Calculated properties

r²SCAN gives skutterudite cobalt triarsenide [Im-3, no. 204] (remark: without LO-TO splitting) a highest phonon wavenumber at q = 0 (without LO–TO splitting) of 319 1/cm.
GGA-PBE predicts that C15 MgCu₂ has a cell volume per atom of 14.6 A^3/atom. In the lab, it shows a volume of 14.42 Å³/atom (diffraction).
r2SCAN+D4 predicts that full-Heusler Ru₂VGe has a ΔH_f of -0.43 eV per atom.
HSE06+D3 gives dimercury sulfate [P2/c, no. 13] a computed electronic band gap of 3.35 eV.
HSE06+D3 predicts that chromium sesquioxide [R-3c, no. 167] has a ΔH_f of -2.38 eV per atom. As measured, Cr2O3 (R-3c) has a formation enthalpy of -1140 kJ/mol (trigonal, 298 K).
rev-vdW-DF2 gives chromium monosilicide [P2₁3, no. 198] a cell volume per atom of 12.0 A^3/atom. When CrSi (P213) is measured, the volume is 12.33 Å³/atom (diffraction).
QSGW gives Sr2PbO4-type dicadmium stannate (using the r²SCAN-relaxed structure) a computed E_g^dir of 3.40 eV.
optB88-vdW predicts that NaCrSi₂O₆ pyroxene has a C33 of 277 GPa, a C44 of 67.5 GPa and a C66 of 96.2 GPa.
r²SCAN predicts that vacancy-ordered double perovskite cesium hexabromostannate(IV) [Fm-3m, no. 225] has a lattice parameter along the a axis of 10.987 Å. As measured, Cs2SnBr6 (Fm-3m) has a = 10.826 Å (cubic vacancy-ordered perovskite, powder XRD).
vdW-DF2 predicts that Sc₅Pb₃ [P6₃/mcm, no. 193] has a lattice parameter along the a axis of 8.721 Å and a c-axis length of 6.321 Å. In experiments on it, a = 8.467, c = 6.158 Å (diffraction).
r2SCAN+D3 gives Lu₅Ge₃ [P6₃/mcm, no. 193] a lattice parameter along the a axis of 8.206 Å and a c-axis length of 6.145 Å. In the lab, Lu5Ge3 (P63/mcm) shows a = 8.24, c = 6.17 Å (hexagonal).
B3LYP predicts that powellite (calcium molybdenum oxide) has a maximum phonon frequency at Γ with the non-analytical term correction of 922 1/cm.